First-principles data

compound; symmetry; case; observed; method; cell volume per atom [Å^3/atom]
scandium(III) selenide (Sc2Se3); No. 62; +1.5% equibiaxial strain in (001); -; PBEsol; 21
BAl2As3; P3m1; -; -; BLYP; 22
Ta2Nb2C3; No. 160; -; -; PBEsol; 12
Ba2La2Ag2SeS5; No. 8; -; -; MACE-MPA-0 (machine-learned potential); 27
CaAg; No. 63; -; volume 27.05 Å³/atom (diffraction); PBEsol; 26
InLaTe2; No. 160; -; -; MACE-MPA-0 (machine-learned potential); 38
Ta4WV; No. 123; -; -; PET-MAD-S 1.6 (machine-learned potential); 17
Mg6ZnO7; Immm; -; -; PET-OMAD-S (machine-learned potential); 9